First-principles data

Experimentally, unstrained InN (P63mc) has a volume of 15.39 Å³/atom (diffraction). Calculations on rock-salt indium nitride in Fm-3m, cubic (uniaxial [111] strain of -0.5%) with GFN1-xTB (tight binding) yield a volume per atom of 14.3 Å³/atom.

With r2SCAN meta-GGA, we obtain for TaTi2 in Cmmm, orthorhombic a volume per atom of 17.3 Å³/atom.